LiBF4 (P3121): theory against experiment

Volume: calculated: PBE 13.81 Å³/atom; r2SCAN 12.17 Å³/atom | expt.: 12.67 Å³/atom (200 K, diffraction)
Density: calculated: PBE 1.88 g/cm³; r2SCAN 2.13 g/cm³ | expt.: 1.967 g/cm³
Formation energy: calculated: PBE -2.974 eV/atom; r2SCAN -3.172 eV/atom | expt.: -1876 kJ/mol, or -3.241 eV/atom (formation enthalpy, 298 K); -1838.4 kJ/mol, or -3.1756 eV/atom (formation enthalpy, 298 K); -1839 kJ/mol, or -3.176 eV/atom (formation enthalpy, 298 K, reaction calorimetry); -1843 kJ/mol, or -3.184 eV/atom (formation enthalpy, 298.15 K, National Bureau of Standards critical evaluation of thermochemical measurements)